Compound & Symmetry & Case & measured & Functional & Result \\
\hline
CdPb4Se5 & I-4m2 & - & - & DFT-PBE & density 5.759 g/cm³; mean distance to the nearest neighbour 2.904 Å; lattice constant a 4.717 Å; lattice constant c 34.62 Å; mean distance from the Pb site to its 4 nearest neighbours 2.978 Å \\
tetragonal TiTaRu2 & #123 & - & - & DFT-PBEsol & density 12.11 g/cm³; mean distance to the nearest neighbour 2.659 Å; lattice constant a 3.064 Å; lattice constant c 6.295 Å; mean distance from the Ta site to its 14 nearest neighbours 2.877 Å \\
Ni4InGaSn2 & Pmmm & - & - & DFT-PBEsol & density 9.357 g/cm³; mean distance to the nearest neighbour 2.576 Å; lattice constant a 3.056 Å; lattice constant b 6.136 Å; lattice constant c 6.215 Å; mean distance from the Sn site to its 8 nearest neighbours 2.754 Å \\
Ta2CrN3 & Immm & - & - & DFT-PBE & density 12.30 g/cm³; mean distance to the nearest neighbour 2.129 Å; lattice constant a 3.077 Å; lattice constant b 4.327 Å; lattice constant c 9.246 Å; mean distance from the Ta site to its 6 nearest neighbours 2.205 Å \\
rock-salt vanadium nitride & #225 & - & density 6.13 g/cm³ (rock-salt (B1), theoretical density from lattice constant), a = 4.133 Å (293 K, diffraction) & DFT-PBEsol & density 6.371 g/cm³; mean distance to the nearest neighbour 2.038 Å; lattice constant a 4.076 Å; mean distance from the N site to its 6 nearest neighbours 2.038 Å \\
tetragonal MgPbO2 & #129 & - & - & DFT-PBE & density 7.117 g/cm³; mean distance to the nearest neighbour 2.196 Å; lattice constant a 3.209 Å; lattice constant c 11.94 Å; mean distance from the Pb site to its 4 nearest neighbours 2.383 Å \\
tetragonal GaInY2N4 & #123 & - & - & DFT-PBEsol & density 6.683 g/cm³; mean distance to the nearest neighbour 2.258 Å; lattice constant a 3.333 Å; lattice constant c 9.359 Å; mean distance from the Y site to its 6 nearest neighbours 2.351 Å \\
tetragonal Li2SrTa2Se7 & #139 & - & - & DFT-PBE & density 5.909 g/cm³; mean distance to the nearest neighbour 2.626 Å; lattice constant a 5.153 Å; lattice constant c 21.50 Å; mean distance from the Se site to its first shell of neighbours 2.580 Å \\
orthorhombic Ag6AlPb & #25 & - & - & DFT-PBE & density 9.625 g/cm³; mean distance to the nearest neighbour 2.895 Å; lattice constant a 4.740 Å; lattice constant b 6.211 Å; lattice constant c 5.166 Å; mean distance from the Pb site to its 12 nearest neighbours 3.060 Å \\
ScCoO3 & P63/mmc & at 3 GPa & - & DFT-PBEsol & density 4.916 g/cm³; mean distance to the nearest neighbour 1.913 Å; shortest distance from Co to another atom 1.861 Å \\
rhombohedral MnTi2PbO6 & #146 & - & - & DFT-PBEsol & density 6.557 g/cm³; mean distance to the nearest neighbour 1.965 Å; lattice constant a 5.375 Å; lattice constant c 13.78 Å; mean distance from the Pb site to its 6 nearest neighbours 2.534 Å \\
trigonal WSTe & #164 & - & - & PBE+D3(BJ) & density 9.244 g/cm³; mean distance to the nearest neighbour 2.572 Å; lattice constant a 3.313 Å; lattice constant c 25.97 Å; mean distance from the W site to its 6 nearest neighbours 2.572 Å \\
tetragonal ZnInAlS4 & #82 & - & - & DFT (LDA) & density 3.811 g/cm³; mean distance to the nearest neighbour 2.290 Å; lattice constant a 5.202 Å; lattice constant c 10.80 Å; mean distance from the In site to its 4 nearest neighbours 2.444 Å \\
tetragonal ZnSn5O6 & #99 & - & - & rev-vdW-DF2 & density 5.882 g/cm³; mean distance to the nearest neighbour 2.186 Å; lattice constant a 3.863 Å; lattice constant c 14.28 Å; mean distance from the Zn site to its 4 nearest neighbours 2.003 Å \\
Sn2TiSiO8 & I-4m2 & - & - & DFT-PBEsol & density 5.378 g/cm³; mean distance to the nearest neighbour 1.779 Å; lattice constant a 6.562 Å; lattice constant c 6.329 Å; mean distance from the Sn site to its 8 nearest neighbours 2.210 Å \\
cubic Cu2AuSn & #225 & - & - & DFT-r2SCAN & density 11.69 g/cm³; mean distance to the nearest neighbour 2.734 Å; lattice constant a 6.313 Å; mean distance from the Au site to its 8 nearest neighbours 2.734 Å \\
monoclinic ZrSi5C3Ge3 & #6 & P = 16 GPa & - & DFT-PBEsol & density 5.063 g/cm³; mean distance to the nearest neighbour 2.009 Å; shortest distance from Ge to its first shell of neighbours 2.380 Å; longest distance from Ge to its first shell of neighbours 2.958 Å; change in volume -13.42 % \\
Sr2ZrNbO6 & P4/mmm & - & - & DFT-PBE & density 5.414 g/cm³; mean distance to the nearest neighbour 2.215 Å; lattice constant a 4.115 Å; lattice constant c 8.248 Å; mean distance from the Zr site to its 6 nearest neighbours 2.073 Å \\
La3Pb7 & Cmmm & - & - & DFT-PBEsol & density 10.51 g/cm³; mean distance to the nearest neighbour 3.338 Å; lattice constant a 4.759 Å; lattice constant b 25.81 Å; lattice constant c 4.805 Å; mean distance from the Pb site to its first shell of neighbours 3.397 Å \\
NiAs-type IrSn & - & - & a = 3.988, c = 5.567 Å (NiAs type, 298 K) & DFT-PBEsol & density 13.44 g/cm³; mean distance to the nearest neighbour 2.691 Å; lattice constant a 3.982 Å; lattice constant c 5.595 Å; mean distance from the Ir site to its 8 nearest neighbours 2.718 Å \\
Fe3Co2Ni & P-3m1 & - & - & DFT-PBEsol & density 8.587 g/cm³; mean distance to the nearest neighbour 2.425 Å; lattice constant a 3.972 Å; lattice constant c 4.870 Å; mean distance from the Ni site to its 14 nearest neighbours 2.593 Å \\
GaN & P63/mmc & - & GaN (hexagonal, P63mc): density 6.1 g/cm³ (293 K) & DFT (LDA) & density 7.413 g/cm³; mean distance to the nearest neighbour 2.110 Å; lattice constant a 2.944 Å; lattice constant c 4.997 Å; shortest distance from Ga to another atom 2.110 Å \\
orthorhombic Mg2HfTiO6 & #25 & - & - & DFT-PBE & density 4.537 g/cm³; mean distance to the nearest neighbour 1.930 Å; lattice constant a 3.830 Å; lattice constant b 7.613 Å; lattice constant c 4.656 Å; mean distance from the Mg site to its 4 nearest neighbours 2.088 Å \\
tetragonal TiMoAgCu2 & #107 & - & - & DFT-r2SCAN & density 8.720 g/cm³; mean distance to the nearest neighbour 2.689 Å; lattice constant a 2.711 Å; lattice constant c 19.62 Å; mean distance from the Mo site to its 12 nearest neighbours 2.778 Å \\